First-principles data

CdSnS2 [R3m], sheet, 3 layers by rev-vdW-DF2 => calculated band gap 0.38 eV
NbW2MoSe8 [No. 25] by PBE+D3(BJ) => lattice constant a 3.314 Å, lattice constant b 12.62 Å, lattice constant c 5.742 Å
stannum indium sulfide (In4SnS8) [No. 160], P at the S position (next to 2 In and 1 Sn), sublattice concentration 1/16 by PBEsol => substitution energy 2.24 eV
ordered WS0.5Se1.5 [No. 31], neutral S antisite on the W site (next to 6 Se), cell size N_atoms = 24 by r2SCAN+rVV10 (remark: doubtful: the k-points may have missed a band edge, or a crossing of bands) => calculated gap between filled and empty levels 0.088 eV
strontium hydride bromide (SrHBr) [No. 129] by PET-OMat-S (machine-learned potential) => volume 22.4 Å³ per atom; vs experiment: volume 21.99 Å³/atom (diffraction)
ordered PdSeTe0.5S0.5 [No. 4] by PBEsol (remark: doubtful: the cell and its end members may not have kept one structure) => energy of mixing from PdSeS and PdSeTe in the Pca21 structure 44.49 meV/atom
SnSi5 [No. 44] by PET-OMat-S (machine-learned potential) => shear modulus (Hill average) 48.76 GPa, Young's modulus (Hill average) 120.4 GPa, Poisson's ratio (Hill average) 0.234, Vickers hardness (empirical estimate) 7.363 GPa, longitudinal speed of sound in a polycrystal 6.646 km/s, transverse speed of sound in a polycrystal 3.916 km/s
Re3N [No. 187], (11-20) surface, 4.2 Å slab by LDA (remark: doubtful: it includes the strain energy of another functional's geometry) => surface energy 4.11 J/m²
ordered Ge1.5SnSi0.5N4 [No. 6] by PBEsol+D3 => formation energy -0.28 eV per atom
LiSr2ReO6 [No. 87], (1 0 0) surface, 8.3 Å slab by PBEsol => calculated smallest direct gap 0.541 eV
In4Te2SeS [P3m1], under -1% of biaxial strain in the (0001) plane (on the ordered crystal's own axes) by revPBE+D3(BJ) => calculated widest gap near the Fermi level 0.326 eV, calculated gap between filled and empty levels 0.326 eV
TiPd2Te4Se2 [No. 156], atomically thin sheet, 2 ML by PBE+D3(BJ) => cleavage energy 0.79 J/m²